Computed values

Q: What does DFT-PBEsol give for a (111)-oriented surface of cubic dirhodium phosphide (Rh2P) (Fm-3m, #225) (thickness t = 9.5 Å)?
A: The average nearest-neighbor distance is 2.360 angstrom, the distance between the top and bottom atomic planes of the slab is 7.775 angstrom and the shortest interatomic contact is 2.353 angstrom.

Task: estimate the r2SCAN+rVV10 result for W3MoS4Te4 (Pm).
Answer: N(E) within ~0.4 eV of EF 0.275 states/eV per atom

Task: estimate the DFT-PBEsol result for a Ga atom occupying a Sn lattice site (site 2 of 2) in orthorhombic Sn2InAg5 (Pmm2, #25) (Ga doping level: 25%).
Answer: N(E) within ~0.4 eV of EF 0.310 states/eV per atom

Task: estimate the DFT-PBEsol result for a Sn atom occupying a Ge lattice site in triclinic GaScGeSiO7 (P1, #1) (1 of 4 replaced) (remark: doubtful: this method may have relaxed the cell to another structure than the given one).
Answer: substitutional energy 0.76 eV

Q: What does DFT-PBE give for a 2D sheet of Nb2PdS6?
A: The a-axis lattice constant is 3.280 angstrom, the b lattice parameter is 18.27 angstrom, the average nearest-neighbor distance is 2.418 angstrom, the thickness between the outermost atoms is 3.669 angstrom and the average distance d_avg from S to the 3 nearest atoms is 2.480 angstrom.

Task: estimate the vdW-DF result for the monoclinic Ni2Pd(001) surface (C2/c, #15) (thickness t = 4.2 Å).
Answer: magnetization M 0.59 μB per atom

Q: What does WC give for the rhombohedral ordered PbS0.5Se0.5(11-20) surface (R-3m, #166) (thickness t = 4.2 Å) (remark: doubtful: it includes the strain energy of another functional's geometry)?
A: The surface energy γ is 0.34 J m⁻².

Task: estimate the DFT (LDA) result for a 2D sheet of trigonal copper iodide (CuI) (P3m1, #156) (layer count 2).
Answer: hole conductivity effective mass (directional harmonic mean) 0.430 m_e

Q: What does rev-vdW-DF2 give for a 2D sheet of monoclinic MoTiTe4 (C2/m, #12) (layer count 1)?
A: The average nearest-neighbor distance is 2.747 angstrom, the thickness between the outermost atoms is 3.632 angstrom, the a-axis lattice constant is 3.577 angstrom and the b lattice parameter is 6.276 angstrom.

Task: estimate the DFT-PBEsol result for a C atom occupying a N lattice site (site 2 of 4) in trigonal ordered Ga0.25Al0.75N (P3m1, #156) (biaxial ε∥ = +3% on (0001), doping level 1/16).
Answer: a-axis lattice constant 3.224 angstrom, lattice parameter c 9.953 angstrom, average nearest-neighbor distance at the 4-coordinate dopant site 1.978 angstrom and volume change per atom 0.501 %

Q: What does DFT-r2SCAN give for a 2D sheet of ordered Hf0.5Zr0.5SnSe4?
A: The E_vac − EF is 6.20 eV.

Q: What does WC give for a (110)-oriented surface of tetragonal copper aluminum ditelluride (CuAlTe2) (I-42d, #122) (thickness t = 8.5 Å) (remark: doubtful: it includes the strain energy of another functional's geometry)?
A: The surface energy γ is 0.41 J m⁻².

Task: estimate the DFT-PBEsol result for the (10-10) surface of wurtzite AlP (P63mc) (6.7 Å film).
Answer: valence band maximum below the vacuum level 5.77 eV

Q: What does DFT-PBE give for orthorhombic tridymite (silica) (C2221, #20)?
A: The average volume per atom is 15.7 Å^3/atom.
In experiments on SiO2 (C2221), the volume is 15.08 Å³/atom (diffraction).

Task: estimate the DFT-PBEsol result for a Ga atom occupying an Al lattice site (site 3 of 3) in monoclinic zirconium trialuminide (ZrAl3) (C2/m, #12) (1 of 24 replaced).
Answer: N(E) within ~0.4 eV of EF 0.259 states/eV per atom

Task: estimate the DFT-PBEsol result for the orthorhombic BiCuS2(100) surface (Pnma, #62) (thickness t = 15.4 Å).
Answer: surface energy γ 0.42 J m⁻²

Task: estimate the DFT-PBE result for A15 AlMo3 (Pm-3n, #223).
Answer: N(E) within ~0.4 eV of EF 0.451 states/eV per atom

Q: What does DFT-PBEsol give for Sn3SiO8 (P2)?
A: The Hill shear modulus is 95.38 GPa, the VRH Young's modulus is 248.3 GPa, the frequency of the highest optical mode at Γ in the computed cell is 756.0 cm⁻¹, the ΔE_mix vs. Pbcn SnO2 and Pbcn SiO2 is 57.58 meV per atom, the Poisson's ratio (Hill) is 0.302 and the longitudinal wave speed cL in a polycrystal is 7.150 km s⁻¹.

Q: What does DFT-r2SCAN give for cubic ordered Cs0.5Rb0.5TlCl3 (F-43m, #216)?
A: The electron effective mass is 0.31 m_e.

Q: What does B3LYP give for a neutral vacancy on the Rb sublattice in cubic PdRbCsCl6 (F-43m, #216) (supercell of 36 atoms) (remark: doubtful)?
A: The total spin moment per cell is 1 Bohr magnetons.

Task: estimate the DFT-PBE result for a neutral vacancy on the N sublattice (site 4 of 6) in monoclinic AlIn2N3 (Cm, #8) (supercell of 24 atoms) (remark: doubtful).
Answer: total spin moment per cell 0.327 Bohr magnetons and largest local magnetic moment (spin contribution) 0.057 Bohr magnetons

Q: What does DFT-PBE give for the (110) surface of SnGe (F-43m) (8.8 Å film, hydrogen-capped)?
A: The slab thickness between the outermost non-H nuclei is 6.485 angstrom and the smallest separation between two non-hydrogen atoms is 2.657 angstrom.

Task: estimate the DFT-PBEsol result for a neutral Si-on-Pd antisite in PdNiSi2 (Pmn21) (32-atom cell).
Answer: N(E) within ~0.4 eV of EF 0.341 states/eV per atom

Q: What does DFT-r2SCAN give for MgSnCS (R3m) (remark: doubtful: it includes the strain energy of another functional's geometry)?
A: The heat of formation is 0.27 eV per atom.